Computed values

Experimentally, CoGe (P213) has a band gap of 0 eV (metallic, no gap). Within DFT-r2SCAN, B20 cobalt monogermanide is found to have a calculated band gap of 0.00 eV.
Within HISS+SOC, HfSnPt2S8 (P2/m, #10) is found to have a calculated smallest direct gap of 1.792 eV.
Within rVV10, C16H11BrO (P21/c, #14) (under 2 GPa) (remark: doubtful: the cell isn't fully relaxed) is found to have a hole mass (harmonic mean over directions) of 3.120 m_e.
Within PET-OMat-S (machine-learned potential), Ni2AuAgPb4 (P2/m, #10) is found to have an energy of formation of 0.06 eV per atom.